DFT results

In5PAs3Sb(010) slab (Imm2, orthorhombic), 8.7 Å film
functional: DFT (r2SCAN)
conduction band minimum below the vacuum level: 3.95 eV

PdAu3Al (C2/m), neutral Au interstitial, 30-atom cell
functional: OFR2
mean density of states in a window of roughly ±0.4 eV centred on EF: 0.303 states/eV per atom

MgHgZn2S4 (I-42m, tetragonal), P substitutional on S (P_S), 1 in 16
functional: optB88-vdW
remark: doubtful: it includes the strain energy of another functional's geometry
energy of substitution: 2.57 eV

β-NbPt3, Cd substitutional on Nb (Cd_Nb) (site 2 of 2), 1 in 8
functional: hybrid DFT (HSE06)
energy of substitution: 2.12 eV

YAuSi(11-20) slab (P-6m2, hexagonal), 10.7 Å film
functional: hybrid DFT (HSE06)
remark: doubtful
E_vac − EF: 4.13 eV

Nb2V2C3(001) slab (C2/m, monoclinic), 5.0 Å film
functional: HSE03
E_vac − EF: 3.97 eV

PdP2S6 (C2)
functional: rVV10
electron band mass: 0.58 m_0

Y2MnNi4P3 (P-4m2, tetragonal), Re substitutional on Mn (Re_Mn), 1 in 4
functional: PBEsol+DMFT
largest long-lived d-shell local moment in the paramagnetic state: 3.496 μB
largest unscreened (instantaneous) d-shell local moment: 3.649 μB

BaFe2P2O8 (R-3, rhombohedral)
functional: DFT (r2SCAN)
calculated width of the largest electronic gap close to EF: 1.043 eV
calculated E_gap (HOMO-LUMO): 0.000 eV
measured: optical gap 1.5 eV (optical spectroscopy)

In15Ga9Te12As2Se10 (Cm, monoclinic), close pair
functional: B3LYP
remark: doubtful: the cells may differ in a second way, such as a distortion that only some of them made, so their differences needn't come from the stated change
calculated width of the largest electronic gap close to EF: 1.111 eV
calculated E_gap (HOMO-LUMO): 1.111 eV

Nb5WC3 (P3m1, trigonal), neutral C self-interstitial (C_i), 36-atom cell, from the pure elements
functional: hybrid DFT (HSE06)
remark: doubtful: it includes the strain energy of another functional's geometry
E_f: -1.01 eV

tetragonal H6PNO4, Si substitutional on P (Si_P), 1 in 4
functional: vdW-DF-cx
remark: doubtful: the cell's symmetry or starting geometry may have kept it from a lower structure
calculated width of the largest electronic gap close to EF: 5.492 eV
calculated E_gap (HOMO-LUMO): 0.000 eV
measured: undoped H6PNO4 (I-42d): optical gap 6.8 eV (approximate one-photon absorption edge)